CsKCa₂P₂ (space group #99) was studied in PET-OMat-S (machine-learned potential), where its volume per atom equals 33.7 Å^3/atom. Within DFT-PBEsol, TiCo₄Ge₃ (space group #139) is found to have a volume per atom of 11.9 Å^3/atom. Within rVV10, C₆H₆N₂O₂Te (space group #2) (at 1.5 GPa) is found to have a volume per atom of 10.5 Å^3/atom. MgGeN₂ (space group #166) (uniaxial strain ε = +0.5% along [1-100]) was studied in DFT-PBEsol, where its volume per atom equals 9.5 Å^3/atom. Within DFT-PBEsol, CeNi (space group #63) is found to have a volume per atom of 19.1 Å^3/atom. Within DFT (LDA), AlB2-type ZrB₂ (uniaxial strain ε = -2% along [0001]) is found to have a volume per atom of 9.7 Å^3/atom. Experiment gives unstrained ZrB2 (P6/mmm) a volume of 10.18 Å³/atom (diffraction). Within r2SCAN-L, Pb₂NbTaO₆ (space group #123) (at 12 GPa) is found to have a volume per atom of 12.7 Å^3/atom. Within PET-OMat-S (machine-learned potential), VMoB₂ (space group #2) is found to have a volume per atom of 9.8 Å^3/atom. PtCu₂Al₃ (space group #164) was studied in PET-OMat-S (machine-learned potential), where its volume per atom equals 13.8 Å^3/atom. La₆TiNbBi₁₀ (space group #162) was studied in DFT-r2SCAN, where its volume per atom equals 30.0 Å^3/atom. Within SevenNet-l3i5 (machine-learned potential), Sr₂ScAuO₆ (space group #225) (at 6 GPa) is found to have a volume per atom of 12.9 Å^3/atom. Within r2SCAN+D3(BJ), C₈H₆N₂O₂S₄ (space group #2) (at 6 GPa) is found to have a volume per atom of 9.8 Å^3/atom. Experiment gives C8H6N2O2S4 (P-1) at ambient pressure a volume of 12.81 Å³/atom (298 K, diffraction). Within DFT (LDA), ZrW₂Se₈ (space group #164) is found to have a volume per atom of 26.8 Å^3/atom. Within DFT-PBEsol, Mg3Zn3S2Se4 (space group P3m1) is found to have a volume per atom of 23.1 Å^3/atom. Within SevenNet-l3i5+D3(BJ) (machine-learned potential), CdGaSbS (space group #160) (under biaxial strain of -1.5% in the (11-20) plane) is found to have a volume per atom of 26.4 Å^3/atom. Within DFT-PBEsol, NbGe2 (space group I4/mmm) (+1.5% biaxial strain in the (001) plane) is found to have a volume per atom of 16.3 Å^3/atom. TiMo₂S₃Se₃ (space group #8) was studied in r2SCAN+D3(BJ), where its volume per atom equals 19.5 Å^3/atom. Within MACE-MPA-0 (machine-learned potential), Pd5NiGe4 (space group Pm) is found to have a volume per atom of 15.9 Å^3/atom. Within MACE-MPA-0 (machine-learned potential), La2Cu2O5 (space group P42/m) is found to have a volume per atom of 13.8 Å^3/atom. In the lab, La2Cu2O5 (Pbam) shows a volume of 12.52 Å³/atom (296 K, diffraction). Mg₂GeO₄ (space group #122) (under biaxial strain of -3% in the (001) plane) was studied in rigid-ion Morse (force field), where its volume per atom equals 12.1 Å^3/atom. When unstrained Mg2GeO4 (Fd-3m) is measured, the volume is 10.01 Å³/atom (diffraction). TaIr (space group #62) was studied in DFT-PBEsol, where its volume per atom equals 15.9 Å^3/atom. In the lab, TaIr (Pmma) shows a volume of 15.47 Å³/atom (diffraction). Within DFT (LDA), BaMg₂AgSi (space group #107) is found to have a volume per atom of 23.6 Å^3/atom. Within DFT-PBEsol, Co6PtGe4 (space group P3m1) (+1.5% biaxial strain in the (0001) plane) is found to have a volume per atom of 12.9 Å^3/atom. Mo₃S₂Te₄ (space group #156) (at 1.5 GPa) was studied in PET-OMAD-S+D3(BJ) (machine-learned potential), where its volume per atom equals 20.7 Å^3/atom.